First-principles data

When a complex of fluorine on the oxygen site and an interstitial hydrogen atom in monoclinic hafnium oxide (on the O site with 3 Hf neighbours at a mean 2.08 Å, net spin 0 μB at charge +2 and 1 μB at charge +1) is calculated with r2SCAN (remark: one charge is never the lowest (negative U); the pair isn't bound at some charges; such values missed their lab check), the relaxation energy (charge +2, from the geometry of charge +1) is 0.74 eV, the Huang Rhys factor (charge +2, from the geometry of charge +1) is 17, the effective phonon energy (charge +2, along the +2/+1 configuration coordinate) is 33 meV and the effective phonon energy (charge +1, along the +2/+1 configuration coordinate) is 20 meV.
We ran RPBE-D3//r²SCAN+rVV10 on pyridine adsorbed on fluorinated monoclinic ZrO2(-111), with 18.0 F per nm² (coverage 0.75 per nm², intact) (remark: not checked against measurements; the surface is metastable, as it has a lower form; a bond of the surface opens) and found that its adsorption energy (negative if bound) is -1.04 eV.
When an O atom (of a hydroxyl; neighbours Ga at 2.01 Å (which has 5 O), Zn at 2.01 Å (4 O), Zn at 2.10 Å (5 O); H at 0.971 Å; 0.97 Å from the defect) at interstitial H (charge +1; as a hydroxyl; nearest metals Ga at 2.4 Å, Zn at 2.4 Å, Zn at 2.5 Å, Zn at 2.8 Å and Ga at 2.9 Å) in non-crystalline InGaZnO₄ is calculated with HSE06 ΔSCF on r²SCAN geometries (remark: a learned potential made the glass; without the cell's charged background, about 0.2 eV higher per unit of positive charge), the core-level O 1s binding-energy shift (relative to its element's mean in the defect-free film) is 1.49 eV.
We ran HSE06+rVV10 on r²SCAN+rVV10 geometries on lone iridium adatom on suspended monolayer graphene with a subnanometre one-ring pore (six C atoms removed) whose 6 edge atoms are each capped by one hydrogen atom (remark: the same calculation in r2SCAN+rVV10 missed its lab check; a lower state that displaces an atom of the sheet isn't counted) and found that its binding energy (at its deepest site, against the free atom, positive if bound) is 1.85 eV and its energy relative to an adatom on the pristine sheet (at its deepest site) is -0.68 eV.
We ran r²SCAN-D4//ωB97X-D3(BJ) on gaseous WF2(NH2) (name: amidodifluorotungsten) (remark: not checked against measurements) and found that its anion vertical detachment energy is 0.81 eV.
When AlCl_ads + H_ads → Al_ads + HCl_ads on aluminum-terminated Al₃Ta(110) is calculated with optB88-vdW//rev-vdW-DF2 (remark: the same calculation in rev-vdW-DF2 missed its lab check; probably too high; only an estimate, as no saddle converged), the activation barrier from the separately adsorbed reactants is 1.18 eV.
When a pair of neutral Mo and La atoms in vacuum (lowest electronic state found, relative to the separate atoms) is calculated with scalar-relativistic ωB97M-V (remark: not checked against measurements), the interaction energy (0.8 Å apart) is 640.5 eV, the interaction energy (0.9 Å apart) is 405.1 eV, the interaction energy (1 Å apart) is 258.7 eV, the interaction energy (1.1 Å apart) is 163.7 eV, the interaction energy (1.2 Å apart) is 103.8 eV and the interaction energy (1.3 Å apart) is 65.02 eV.
We ran r²SCAN ΔSCF on r²SCAN+rVV10 geometries on a C atom (bonded to 3 H and O) of intact adsorbed SiMe3(OMe) on clean Si(100)-p(2×2) surface with asymmetric dimers (coverage 0.85 per nm²) (remark: not checked against measurements; at best metastable, as a reacted form is lower) and found that its initial-state part of the C 1s shift (relative to C bonded to 3 H and O in gaseous SiMe3(OMe)) is 2.04 eV.
We ran PBE0-D3(BJ)//ωB97X-D3(BJ) on gaseous ScI2(OH) (name: hydroxodiiodoscandium) (remark: not checked against measurements) and found that its vertical ionization energy is 9.11 eV, its adiabatic ionization energy (the cation is rearranged) is 8.76 eV and its adiabatic electron affinity is 1.58 eV.
We ran transition-state theory on optB88-vdW//r²SCAN+rVV10 (no better than guessing on published processes) on the initial uptake of (ethylcyclopentadienyl)(pyrrolyl)ruthenium with no inhibitor on TiN(111) bearing a full monolayer of O on the next N sites, one third of them capped with H, vs. amorphous SiO₂ at 4.1 OH/nm² (precursor at 10 Pa) (remark: r2SCAN+rVV10 missed its lab check on sticking probabilities; first steps on ideal surfaces, not a film's selectivity; one patch of a glass that a learned potential made; the limits are for a further step that takes 1 s or no time; the slab has a lower form; this approach missed its lab check on selectivity; uptake on SiO2 is rough; uptake on oxidised TiN may be too high) and found that its lower limit of log10 of the uptake rate on oxidised TiN over that on SiO2 (150 °C) is -5.9, its lower limit of log10 of the uptake rate on oxidised TiN over that on SiO2 (250 °C) is -5.7, its upper limit of log10 of the uptake rate on oxidised TiN over that on SiO2 (150 °C) is 0.0 and its upper limit of log10 of the uptake rate on oxidised TiN over that on SiO2 (250 °C) is -3.3.
We ran r²SCAN+rVV10 on t-phase HfO₂ (P42/nmc) with 6.25% Sc (cation-site basis) and 1.56% compensating O vacancies (O-site basis) (clamped to the polar phase's (111) plane at -3% biaxial strain, in its own lowest orientation, one quasi-random Hf30Sc2O63 cell) (remark: this method missed its lab check; the tetragonal cell is distorted, and is tetragonal only on average) and found that its mean static permittivity (at fixed strain) is 20.5, its static permittivity normal to the film (at fixed strain, with its fourfold axis at about 55° to the film's normal) is 18.0, its lowest principal static permittivity (at fixed strain) is 15.9, its middle principal static permittivity (at fixed strain) is 20.8 and its highest principal static permittivity (at fixed strain) is 24.8.
We ran PBE0-D3(BJ) on the gas-phase reaction BMe2(SiH3) → BMe2 + SiH3 (remark: not checked against measurements) and found that its bond dissociation enthalpy at 298 K is 339.4 kJ/mol and its reaction entropy at 298 K and 1 bar is 153 J/(mol K).
When La-substituted wurtzite AlN (16.7% of all cation sites) with substitution limited to every second c-plane cation layer (stress-free, Al40La8N48 cell) is calculated with LDA, the static permittivity perpendicular to c (at fixed strain) is 12.12 and the static permittivity along c (at fixed strain) is 12.21.
When near-interfacial nitrogen vacancy in the Al₂O₃/GaN(0001) system (0.9 Å into the GaN from interface 2, the N face, (000-1), of GaN against Al2O3, at a site bonded to 1 Al + 3 Ga) is calculated with HISS (remark: one site in one model; the same calculation in HSE06 missed its lab check), the effective correlation energy U (charge +1) is 2.75 eV and the effective correlation energy U (charge 0) is 0.48 eV.
We ran LAK on Zr3Rh5 [Cmcm] (r2SCAN structure, axes b < c < a) and found that its product ρλ of resistivity and mean free path (constant mean free path, along a) is 22.4 ×10⁻¹⁶ Ω m², its product ρλ of resistivity and mean free path (constant mean free path, along b) is 27.0 ×10⁻¹⁶ Ω m², its product ρλ of resistivity and mean free path (constant mean free path, along c) is 27.1 ×10⁻¹⁶ Ω m² and its product ρλ of resistivity and mean free path (constant mean free path, from the conductivity's mean over directions) is 25.3 ×10⁻¹⁶ Ω m².
We ran ωB97M-V/SMD//B3LYP-D4 on the GeH(SiH₃)(OH)-SiH₃ + HO₂⁻ reaction in aqueous solution (Ge–Si bond oxidation, SiGe cluster model) (3 further explicit waters, etchant at 1 mol/L, multistep oxidation) (remark: this method missed its lab check; the vibrations don't confirm a saddle) and found that its Gibbs energy of the first transition state relative to the separated reactants (Si-O forms, 25 °C) is 26.3 kJ/mol.
Experimentally, RhScGe (Pnma) has a = 6.497, b = 4.112, c = 7.385 Å (powder XRD, on the paper's own axes). When RhScGe [Pnma] (axes b < a < c) is calculated with r2SCAN, the lattice constant a is 6.550 Å, the lattice constant b is 4.127 Å and the lattice constant c is 7.388 Å.
We ran ωB97X-D3(BJ) on gaseous GaClI2⁻ (doublet, anion of: chlorodiiodogallium) and found that its zero-point energy is 0.061 eV.
We ran ωB97X-D3(BJ) on the product complex of the gas-phase ligand exchange Ir(MeCp)(chd) + Al(CH3)3 → Ir(CH3)(chd) + Al(MeCp)(CH3)2 (singlet; chd: 1,3-cyclohexadiene) and found that its Al-C distance (bond that the reaction forms) is 2.19 Å and its Al-C Mayer bond order (bond that the reaction forms) is 0.70.
We ran transition-state theory on ωB97M-V//r²SCAN+rVV10 on the reaction Mo(CO)6 → Mo(CO)5* + CO at a full inhibitor layer of 1,3-dimethylimidazol-2-ylidene (bound by IMe + H* → C5H9N2*; 0.7 per nm²) on amorphous SiO2 with 4.1 OH per nm² (1.45 nm² cell, gas at 10 Pa) (remark: not checked against measurements; an unconfirmed saddle; one patch of a glass that a learned potential made; the slab has a lower form; with estimated vibrations) and found that its Arrhenius activation energy of the reaction from the adsorbed state (250 °C) is 1.16 eV, its log10 of the rate constant of the reaction from the adsorbed state in s⁻¹ (250 °C) is 1.3, its log10 of the reverse rate constant in s⁻¹ (250 °C) is 3.6 and its log10 of the reaction probability per collision (250 °C) is -10.0.
When gaseous C2F (name: fluoroethynyl radical) is calculated with ωB97M-V//ωB97X-D3(BJ), the C 2p share of the orbital emptied by vertical ionization is 82 %, the F 2p share of the orbital emptied by vertical ionization is 11 %, the share of the orbital emptied by vertical ionization that lies outside the free atoms' occupied shells is 6 % and the root-mean-square radius of the orbital emptied by vertical ionization is 1.2 Å.
We ran scalar-relativistic LDA on a pair of neutral Be and Cd atoms in vacuum (lowest electronic state found, relative to the separate atoms) (remark: not checked against measurements) and found that its interaction energy (1.5 Å apart) is 5.842 eV, its interaction energy (1.6 Å apart) is 4.086 eV, its interaction energy (1.8 Å apart) is 1.778 eV, its interaction energy (2 Å apart) is 0.594 eV, its interaction energy (2.2 Å apart) is 0.015 eV and its interaction energy (2.4 Å apart) is -0.241 eV.
We ran HSE06 on r²SCAN geometries on an O atom (bonded to 3 Ga; 3.38 Å from the defect) at an O vacancy holding two H (charge +2; as one H on metal and a hydroxyl; the missing O was bonded to 3 Ga; nearest metals Ga at 1.8 Å, Ga at 1.9 Å, Ga at 2.4 Å, Ga at 3.1 Å and Ga at 3.5 Å) in non-crystalline Ga₂O₃ (remark: such values missed their lab check; a learned potential made the glass) and found that its quadrupole coupling C_Q of ¹⁷O is 6.33 MHz.
When the gas-phase dissociative ionization e⁻ + SnMe → Sn⁺ + CH3 + 2 e⁻ is calculated with PBE0-D3(BJ)//ωB97X-D3(BJ) (remark: not checked against measurements), the thermochemical threshold energy at 0 K is 9.38 eV.
We ran r²SCAN+rVV10 on one He atom on free-standing graphene with a 21.8° tilt boundary of pentagons and heptagons (at the transition state for passing through) and found that its harmonic wavenumber of the guest with the sheet held still (highest mode) is 1636 cm-1, its harmonic wavenumber of the guest with the sheet held still (2nd highest mode) is 1351 cm-1 and its imaginary wavenumber along the path with the sheet held still is 815 cm-1.
When an excess nitrogen atom in a-MoN (mean over cells, without zero-point energy) is calculated with RPBE on rescaled r²SCAN geometries (remark: not checked against measurements; the glass itself settled at a saddle, which makes this unsure; one hop may have a higher saddle; the chain of hops may not join up in DFT; leaves out a cell with no converged saddle; exchange with the host's own atoms wasn't searched, and may be easier; for H in metallic glasses such barriers are mostly above the measured ones; a learned potential made the glass), the activation energy of permeation (per atom, from N2 gas) is 2.19 eV.
When the step edge parallel to [1-11] between (110) terraces of MoSi₂ (molybdenum disilicide) (C11b structure, unreconstructed, one layer high, from the vicinal (4 3 -1) surface with terraces 13.7 Å wide, second lowest-energy edge termination in PBEsol at midway chemical potentials, whose least coordinated atom is Si with 5 neighbours, with 1 more Si atom per period than the crystal and its terraces would have) is calculated with r²SCAN+rVV10 on rescaled PBEsol geometries (remark: such dipoles came out smaller than the few measured ones), the step dipole moment per period (positive if it lowers the work function) is -0.700 D.
We ran PBEsol on rutile-structured TiO₂ with 2 aluminum substituted for titanium and 1 missing oxygen atom per 8 formula units (lowest arrangement found, (101) film strained 50% of the way to the lattice of IrO2, space group P1, the ideal rutile cell's axes, single domain at 0 K and fixed strain) (remark: the same calculation in r2SCAN+rVV10 missed its lab check; undoped rutile TiO2 comes out much too soft) and found that its permittivity between fields of ±1 MV/cm (normal to the film) is 66.5, its polarization induced by 1 MV/cm (normal to the film, in the stiffer sense) is 5.57 μC/cm² and its energy density stored at 1 MV/cm (normal to the film, in the stiffer sense) is 2.71 J/cm³.
We ran LDA on wurtzite Al₀.₆₇Sc₀.₃₃N doped with 16.7% In on the cation sites (stress-free, one quasi-random Al24Sc16In8N48 cell) (remark: the same calculation in r2SCAN+rVV10 missed its lab check) and found that its optical permittivity perpendicular to c is 5.71 and its optical permittivity along c is 6.05.
We ran r²SCAN+rVV10 on Al-doped monoclinic HfO₂ (P21/c) with Al on 6.25% of cation sites and charge-compensating vacancies on 1.56% of O sites (clamped to the polar phase's (111) plane at 0% biaxial strain, in its own lowest orientation, one quasi-random Hf30Al2O63 cell) (remark: not checked against measurements; the monoclinic phase is strongly distorted) and found that its computed band gap (counting any defect levels) is 4.66 eV.
When the cleavage of the Si–Ge bond by aqueous OH⁻ in the SiH(SiH₃)₂-GeH₃ cluster model of SiGe (3 further explicit waters, etchant at 1 mol/L, associative path) is calculated with PBE0-D3(BJ)/SMD//B3LYP-D4 (remark: this method missed its lab check), the Gibbs energy of the reactant complex relative to the separated reactants (25 °C) is 31.7 kJ/mol, the Gibbs energy of the first transition state relative to the separated reactants (Si-O forms, 25 °C) is 57.2 kJ/mol, the Gibbs energy of the first intermediate relative to the separated reactants (adduct, 25 °C) is 30.1 kJ/mol, the Gibbs energy of the second transition state relative to the separated reactants (Si-Ge breaks, 25 °C) is 62.7 kJ/mol, the Gibbs energy of the second intermediate relative to the separated reactants (with the bond broken and a new group on the center, 25 °C) is 23.7 kJ/mol and the Gibbs energy of the third transition state relative to the separated reactants (H transfer, 25 °C) is 40.2 kJ/mol.
We ran rev-vdW-DF2 on adsorbed F₂ on the distorted bare c-TaN(100) surface (coverage 0.65 per nm², reacted: split into 2 × F (on Ta), 1 F-F bond opened) (remark: the thin slab distorts; the surface is metastable, as it has a lower form) and found that its shortest bond from adsorbate F to surface Ta is 1.91 Å.